Simulation summary

We ran DFT-HSE06 on the (110) surface of Cu2 Hf1 Se3 in C2/m (7.5 Å thin film) and found that its calculated smallest valence-to-conduction band gap at the same k-point is 2.135 eV. When a two-dimensional (2D) nanosheet of Cl3 Li1 Zn1 in C2/m (1 ML) is calculated with optPBE-vdW, the calculated smallest valence-to-conduction band gap at the same k-point is 4.723 eV. We ran DFT-HSE06 on La2 Li1 O6 Sb1 in P2_1/c and found that its calculated smallest valence-to-conduction band gap at the same k-point is 6.343 eV. When a two-dimensional (2D) nanosheet of Hf1 Se4 Sn1 in P2_1/m (1 ML) is calculated with HSEsol, the calculated smallest valence-to-conduction band gap at the same k-point is 1.745 eV. We ran DFT-HSE06 on the (11-20) surface of Ca2BiSb in R3m (7.3 Å film) and found that its calculated smallest valence-to-conduction band gap at the same k-point is 0.585 eV. When the (101) surface of I6 Pd1 Rb2 in I4/m (12.7 Å thin film) is calculated with DFT-HSE06, the calculated smallest valence-to-conduction band gap at the same k-point is 1.126 eV. When MgGeF4 in P1 is calculated with r2SCAN+rVV10, the calculated smallest valence-to-conduction band gap at the same k-point is 4.962 eV. We ran r2SCAN+rVV10 on a two-dimensional (2D) nanosheet of Te2 W1 in P-6m2 (1 ML) and found that its calculated smallest valence-to-conduction band gap at the same k-point is 1.179 eV. When Cd1 Hg2 S3 in I-4m2 is calculated with DFT-HSE06, the calculated smallest valence-to-conduction band gap at the same k-point is 0.901 eV. We ran SCAN on the (100) surface of Ge1 O4 Sn1 in Pmmm (7.6 Å thin film) and found that its calculated smallest valence-to-conduction band gap at the same k-point is 0.843 eV. When Cd2 Hg2 Mg1 Te5 in Imm2 is calculated with HSE12s, the calculated smallest valence-to-conduction band gap at the same k-point is 1.134 eV. When In1 S2 Sc1 in R-3m is calculated with LDA (VWN), the calculated smallest valence-to-conduction band gap at the same k-point is 1.250 eV. When the (11-20) surface of GeS in R3m (11.3 Å film) is calculated with HSE06@PBE, the calculated smallest valence-to-conduction band gap at the same k-point is 1.264 eV. Experimentally, bulk GeS (Pnma) has a smallest direct gap of 1.59 eV (single crystal, 295 K, photoreflectance). We ran DFT-HSE06 on the (001) surface of Ag2 Na2 Se4 Th1 in C2/m (13.9 Å thin film) and found that its calculated smallest valence-to-conduction band gap at the same k-point is 2.154 eV. We ran DFT (LDA) on the (100) surface of In6P5As in C2 (12.5 Å film) and found that its calculated smallest valence-to-conduction band gap at the same k-point is 0.814 eV. We ran DFT-HSE06 on the (010) surface of Ag1 In1 Se3 Sn1 in Cmcm (13.4 Å thin film) and found that its calculated smallest valence-to-conduction band gap at the same k-point is 1.755 eV.